Computed values

We ran DFT-r2SCAN on GaMg (space group C2/m) (ε_[001] = -0.8%, uniaxial) and found that its lattice constant a is 10.43 Å, its lattice constant b is 3.167 Å, its lattice constant c is 4.784 Å, its density is 4.146 g/cm³, its mean distance to the nearest neighbour is 2.838 Å and its shortest distance from Mg to its first shell of neighbours is 2.867 Å. When dilithium metasilicate (space group Cmc21) (ε_[010] = +1.2%, uniaxial) is calculated with DFT-PBEsol, the lattice constant a is 9.366 Å, the lattice constant b is 5.447 Å, the lattice constant c is 4.652 Å, the density is 2.518 g/cm³, the mean distance to the nearest neighbour is 1.728 Å and the shortest distance from O to its first shell of neighbours is 1.606 Å. In experiments on Li2SiO3 (Cmc21), a = 9.394, b = 5.404, c = 4.649 Å (298 K, diffraction, on the paper's own axes). In experiments on unstrained Li2SiO3 (Cmc21), the density is 2.52 g/cm³. We ran DFT-r2SCAN on As3PRu2 (space group Pm) and found that its lattice constant a is 5.358 Å, its lattice constant b is 2.975 Å, its lattice constant c is 6.131 Å, its density is 7.781 g/cm³, its mean distance to the nearest neighbour is 2.395 Å and its β of the conventional cell is 90.85 °. When MnNi3Pt2 (space group Pmmm) (under 12 GPa pressure) is calculated with DFT-PBEsol, the lattice constant a is 2.631 Å, the lattice constant b is 3.429 Å, the lattice constant c is 7.791 Å, the density is 14.68 g/cm³, the mean distance to the nearest neighbour is 2.479 Å and the shortest distance from Ni to its first shell of neighbours is 2.391 Å. We ran DFT-r2SCAN on Al5InP3Sb3 (space group P3m1) and found that its lattice constant a is 4.149 Å, its lattice constant c is 20.58 Å, its density is 3.831 g/cm³ and its mean distance to the nearest neighbour is 2.487 Å. We ran DFT-r2SCAN on LaY2Ni4Zn2 (space group C2/m) and found that its lattice constant a is 9.731 Å, its lattice constant b is 4.144 Å, its lattice constant c is 8.165 Å, its density is 6.944 g/cm³, its mean distance to the nearest neighbour is 2.565 Å and its β of the conventional cell is 97.70 °. We ran DFT-r2SCAN on tetragonal triuranium silicide and found that its lattice constant a is 5.957 Å, its lattice constant c is 8.534 Å, its density is 16.28 g/cm³ and its mean distance to the nearest neighbour is 2.861 Å. Measurements on it find a = 6.029, c = 8.696 Å (tI16) and a density of 15.6 g/cm³. We ran DFT-PBEsol on AsGaIn4Sb4 (space group Imm2) and found that its lattice constant a is 4.489 Å, its lattice constant b is 4.490 Å, its lattice constant c is 31.74 Å, its density is 5.665 g/cm³ and its mean distance to the nearest neighbour is 2.725 Å. When SnPt3Te8 (space group P-3m1) is calculated with DFT-PBEsol, the lattice constant a is 8.179 Å, the lattice constant c is 5.253 Å, the density is 9.411 g/cm³ and the mean distance to the nearest neighbour is 2.724 Å. When Y2NiPdAs2 (space group Pmc21) is calculated with DFT-r2SCAN, the lattice constant a is 4.148 Å, the lattice constant b is 7.235 Å, the lattice constant c is 7.647 Å, the density is 7.132 g/cm³, the mean distance to the nearest neighbour is 2.575 Å and the shortest distance from Ni to its first shell of neighbours is 2.325 Å. When Al3As3GaSb (space group P3m1) is calculated with DFT-HSE06, the lattice constant a is 4.089 Å, the lattice constant c is 13.49 Å, the density is 4.226 g/cm³, the mean distance to the nearest neighbour is 2.487 Å, the shortest distance from As to its first shell of neighbours is 2.466 Å and the longest distance from As to its first shell of neighbours is 2.493 Å. When Mn2V (space group Fd-3m) is calculated with DFT-PBEsol, the lattice constant a is 6.493 Å, the density is 7.804 g/cm³ and the mean distance to the nearest neighbour is 2.428 Å. We ran DFT-r2SCAN on Pt5Zn (space group P4/mmm) and found that its lattice constant a is 2.776 Å, its lattice constant c is 11.62 Å, its density is 19.30 g/cm³ and its mean distance to the nearest neighbour is 2.719 Å. When Ta2O5 (space group Cmmm) is calculated with DFT-r2SCAN, the lattice constant a is 3.845 Å, the lattice constant b is 13.06 Å, the lattice constant c is 3.865 Å, the density is 7.564 g/cm³ and the mean distance to the nearest neighbour is 1.936 Å. As measured, Ta2O5 (tantite) has a density of 8.45 g/cm³ (calculated from X-ray cell). We ran DFT-PBEsol on Co4Fe4MnNi (space group P4mm) (ε_[110] = -1.5%, uniaxial) and found that its lattice constant a is 2.433 Å, its lattice constant c is 17.41 Å, its density is 9.231 g/cm³, its mean distance to the nearest neighbour is 2.413 Å, its shortest distance from Ni to its first shell of neighbours is 2.433 Å and its longest distance from Ni to its first shell of neighbours is 2.507 Å. When GeMn2 (space group P63/mmc) (non-spin-polarized) is calculated with DFT-PBEsol, the lattice constant a is 4.115 Å, the lattice constant c is 4.708 Å, the density is 8.777 g/cm³ and the mean distance to the nearest neighbour is 2.354 Å. When N3PZn2 (space group Cmc21) (ε_[100] = -2.4%, uniaxial) is calculated with DFT-HSE06, the lattice constant a is 9.137 Å, the lattice constant b is 5.506 Å, the lattice constant c is 4.942 Å, the density is 5.444 g/cm³, the mean distance to the nearest neighbour is 1.745 Å and the shortest distance from P to its first shell of neighbours is 1.601 Å. In experiments on N3PZn2 (Cmc21), a = 9.418, b = 5.44, c = 4.948 Å (powder X-ray diffraction, on the paper's own axes). When LaRu2Si (space group Cmcm) (under 4 GPa pressure) is calculated with DFT-r2SCAN, the lattice constant a is 4.310 Å, the lattice constant b is 16.12 Å, the lattice constant c is 4.262 Å, the density is 8.276 g/cm³, the mean distance to the nearest neighbour is 2.545 Å and the shortest distance from Si to its first shell of neighbours is 2.387 Å. We ran DFT-r2SCAN on Al2As3Ga2N (space group P-4m2) (biaxially strained by +2.25% in the (001) plane) and found that its lattice constant a is 3.903 Å, its lattice constant c is 10.46 Å, its density is 4.501 g/cm³, its mean distance to the nearest neighbour is 2.322 Å, its shortest distance from As to its first shell of neighbours is 2.423 Å and its longest distance from As to its first shell of neighbours is 2.435 Å. We ran DFT-r2SCAN on As3Ga4N (space group Cm) (under 5 GPa pressure) and found that its lattice constant a is 12.39 Å, its lattice constant b is 3.750 Å, its lattice constant c is 6.492 Å, its density is 5.801 g/cm³, its mean distance to the nearest neighbour is 2.175 Å and its shortest distance from As to its first shell of neighbours is 2.330 Å. When CuOSc3 (space group Cmcm) (ε_[100] = +2%, uniaxial) is calculated with DFT-r2SCAN, the lattice constant a is 3.365 Å, the lattice constant b is 11.24 Å, the lattice constant c is 8.621 Å, the density is 4.367 g/cm³, the mean distance to the nearest neighbour is 2.356 Å and the shortest distance from Sc to its first shell of neighbours is 2.251 Å. When Co3CuPt3 (space group Cm) is calculated with DFT-r2SCAN, the lattice constant a is 8.793 Å, the lattice constant b is 2.684 Å, the lattice constant c is 7.812 Å, the density is 14.92 g/cm³, the mean distance to the nearest neighbour is 2.573 Å and the β of the conventional cell is 94.60 °. When Al2B3N3P2 (space group I-4m2) is calculated with DFT-r2SCAN, the lattice constant a is 2.896 Å, the lattice constant c is 23.51 Å, the density is 3.206 g/cm³ and the mean distance to the nearest neighbour is 1.776 Å. When sodium manganese(III) oxide (space group P2/c) is calculated with DFT-PBEsol, the lattice constant a is 2.833 Å, the lattice constant b is 6.293 Å, the lattice constant c is 5.539 Å, the density is 4.293 g/cm³, the mean distance to the nearest neighbour is 2.013 Å and the β of the conventional cell is 120.5 °. Experimentally, NaMnO2 (β, Pmmn) has a density of 4.2 g/cm³.